Calculated properties

SrMgF₄ (strontium magnesium fluoride) (Cmc2₁) by r2SCAN => enthalpy of formation -4.02 eV per atom
ScTaC₂ (I4₁/amd) by r2SCAN => electrical resistivity due to phonon scattering at 300 K in the direction of highest conductivity, calculated with r²SCAN 21.60 micro-ohm cm, resistivity anisotropy ρ_max/ρ_min (r2SCAN) 1.14, r2SCAN electron-phonon resistivity at 77 K in the Ziman approximation 2.53 micro-ohm cm, phonon-limited temperature coefficient of resistivity α (300 K) 0.46 % per K, τ_Drude (300 K, r2SCAN) 17.2 fs, r2SCAN plasma frequency 3.48 eV
cubic cesium calcium chloride by r²SCAN+rVV10 => theoretical density 3.00 g/cm^3, decomposition energy (negative if stable) -19 meV atom⁻¹, atomization energy per atom 4.08 eV per atom [lab value: density = 2.9 g/cm³]
Ce₂Ni₂Sn (Immm) by r2SCAN => theoretical density 8.12 g/cm^3, decomposition energy (negative if stable) 53 meV atom⁻¹, atomization energy per atom 4.60 eV per atom, DOS at E_F 1.20 per eV per atom
zinc blende cuprous bromide by r²SCAN+rVV10 (remark: without LO-TO splitting) => highest Γ-point phonon frequency 141 1/cm [lab value: highest zone-centre phonon = 138 cm⁻¹ (single crystal, 80 K, Raman)]
GeSi₂O₆ (P3₁) by HSE06 => computed energy band gap 6.58 eV
Pb₃O₂(CO₃) (Cmc2₁) by r²SCAN+rVV10 => volume 16.1 Å³ per atom [lab value: Pb3O2(CO3) (Pnma): volume = 16.12 Å³/atom (diffraction)]
rhombohedral K₂Sn₂O₃ by r²SCAN+rVV10 => enthalpy of formation -1.63 eV per atom
Zr6RuBi2 (P-62m), element: Ru by PBEsol, harmonic => minimum PBEsol ω_opt at Γ (< 0 if imaginary) 75 1/cm, PBEsol wavenumber of the highest mode at q = 0 with no LO-TO correction 214 1/cm, lowest phonon frequency at cell-doubling q-points (PBEsol, negative if imaginary) 34 1/cm, PBEsol frequency of the most unstable phonon mode (negative, or 0 if no mode is unstable) 0 1/cm, ω_max (PBEsol phonons) 223 1/cm, centroid of the PBEsol phonon density of states 130 1/cm
KAlF4 (Amm2) by r2SCAN => max. k_t² 2.3 %, maximum longitudinal piezoelectric stress coefficient e 0.34 C/m²
KYO(CO3) (P-6m2) by r2SCAN => computed direct band gap 4.37 eV
MgCN₂ (magnesium cyanamide) (P6₃/mmc) by HSE06, of the electrons alone, at long wavelengths => linear birefringence 0.505, optical index n 1.785
CsUTaO₆ (Pnma) by r2SCAN => enthalpy of formation -3.10 eV per atom
tetragonal LaBiOS₂ by r²SCAN with spin-orbit coupling => VB-edge spin splitting Δ_v from r2SCAN 0.000 meV, valence-band-edge Rashba constant calculated with r²SCAN 0.00 eV Å, r2SCAN spin splitting at the conduction band minimum 0.000 meV, CBM Rashba splitting parameter calculated with r²SCAN 0.00 eV Å, ΔE_valley (VBM, r2SCAN) 0.000 meV
Zr3Ta2Al3B (P63/mcm) by a learned potential, which relaxed it where DFT didn't => MLIP-optimized volume 17.33 Å³ per atom, formation energy from geometry optimization with a machine learning interatomic potential alone -0.489 eV per atom, energy above hull after MLIP-only relaxation 53 meV atom⁻¹
ZrP2O6 (R-3) by vdW-DF3-opt2 => enthalpy of formation -2.67 eV per atom